First-principles data

Mg3Pt2Al4 (C2/m), at the lattice parameters of Mg3Pt2Ga4 by DFT (PBEsol) → N(E) within ~0.2 eV of EF 0.292 states/eV per atom
RhGe (Pnma), strained +1.5% in shear between [010] and [001] by DFT (LDA) → N(E) within ~0.2 eV of EF 0.482 states/eV per atom
BaAg2Ge3 (P6/mmm), on the lattice of BaAg2Sn3 by r²SCAN+SOC → N(E) within ~0.2 eV of EF 0.433 states/eV per atom
PdS2 (Pnnm), (100) plane strained biaxially by +3.6%, remaining dimensions unchanged by TM → N(E) within ~0.2 eV of EF 0.595 states/eV per atom, energy difference ΔE with respect to the unstrained lattice 28.03 meV atom⁻¹, mean in-plane normal stress in the tension-positive convention 6.598 GPa
LaFeO3 (Imma), +0.8% biaxial strain in the (001) plane by DFT (PBEsol) → N(E) within ~0.2 eV of EF 0.542 states/eV per atom, spin polarization near EF -63.63 %, largest on-site spin moment 2.495 μ_B; vs experimental value: unstrained LaFeO3 (Pnma): ordered moment 3.77 μB (powder, for Fe, time-of-flight neutron diffraction)
Sb2CuCS2 (P3m1) by hybrid DFT (HSE06) → N(E) within ~0.2 eV of EF 0.302 states/eV per atom
NbWCN (P3m1) by WC → N(E) within ~0.2 eV of EF 0.450 states/eV per atom
Sc5BiSe4 (Immm), +1% biaxial strain in the (001) plane by DFT (r2SCAN) → N(E) within ~0.2 eV of EF 0.565 states/eV per atom, energy difference ΔE with respect to the unstrained lattice 1.976 meV atom⁻¹, mean in-plane normal stress in the tension-positive convention 1.417 GPa
Sc3GeN (Pm-3m), at a pressure of 3 GPa by DFT (LDA) → N(E) within ~0.2 eV of EF 0.527 states/eV per atom
PtCu (C2), (100) plane strained biaxially by -3.6% by r²SCAN+rVV10 (remark: doubtful: the average over energy may be far from the value at the Fermi level itself, and can even change the other way) → N(E) within ~0.2 eV of EF 0.598 states/eV per atom
ScAuPd (P4/mmm) by DFT (r2SCAN) → N(E) within ~0.2 eV of EF 0.544 states/eV per atom, G_Hill 40.00 GPa, modulus of elasticity (Hill average) 109.1 GPa, elastic constant C11 151.2 GPa, elastic constant C12 127.7 GPa, elastic constant C13 108.1 GPa
Fe3Pt4In (Pmmm) by DFT (PBEsol) → N(E) within ~0.2 eV of EF 0.646 states/eV per atom, spin polarization near EF -41.13 %, largest on-site spin moment 2.940 μ_B, magnetocrystalline anisotropy energy density (positive for an easy axis) -3.705 MJ/m³, M_orb for the most magnetic atomic species 0.070 μ_B, G_Hill 85.10 GPa
Ni3Te4 (R-3m) by r²SCAN+rVV10 → N(E) within ~0.2 eV of EF 0.470 states/eV per atom
Pd2Ge (P4/nmm) by DFT (LDA) → N(E) within ~0.2 eV of EF 0.193 states/eV per atom
eta-AuSn4 (Ccce), under uniaxial strain of +3% in the [010] direction by mBEEF → N(E) within ~0.2 eV of EF 0.432 states/eV per atom
SrHg5Bi4 (P-3m1) by DFT (PBEsol) → N(E) within ~0.2 eV of EF 0.360 states/eV per atom
GaAl4N2As3 (R3m) by DFT (r2SCAN) → N(E) within ~0.2 eV of EF 0.057 states/eV per atom
V3Cr3RhGa (R3) by DFT (PBEsol) → N(E) within ~0.2 eV of EF 1.483 states/eV per atom
Sc4CoPd2Zn (R-3m) by hybrid DFT (HSE06) → N(E) within ~0.2 eV of EF 0.444 states/eV per atom, G_Hill 48.70 GPa, modulus of elasticity (Hill average) 126.7 GPa, elastic constant C11 170.7 GPa, elastic constant C12 81.54 GPa, elastic constant C13 73.53 GPa
Pt4MgGa5 (Cm), +2% uniaxial strain along [001] by MS-B86bl → N(E) within ~0.2 eV of EF 0.258 states/eV per atom
Mn3FeB3C (Pm), (001) plane strained biaxially by +2.4%, remaining dimensions unchanged by TASK → N(E) within ~0.2 eV of EF 0.305 states/eV per atom, spin polarization near EF 18.72 %, largest on-site spin moment 2.898 μ_B
Mo2CoPt2CuAl2 (P-4m2), at the lattice parameters of Ti2CoPt2CuAl2 by N12 → N(E) within ~0.2 eV of EF 1.353 states/eV per atom, spin polarization near EF -14.65 %, largest on-site spin moment 1.002 μ_B
Ni2CuPb (Fm-3m) by DFT (r2SCAN) → N(E) within ~0.2 eV of EF 0.555 states/eV per atom, mean carrier speed at the Fermi energy 6.060 10⁵ m/s
FeMn5 (P4/mmm), at the lattice parameters of FeNi5 by DFT (r2SCAN) (remark: doubtful: the cells may be in different spin or electronic states, so their differences needn't come from the stated change) → N(E) within ~0.2 eV of EF 1.043 states/eV per atom, spin polarization near EF 27.15 %, largest on-site spin moment 2.803 μ_B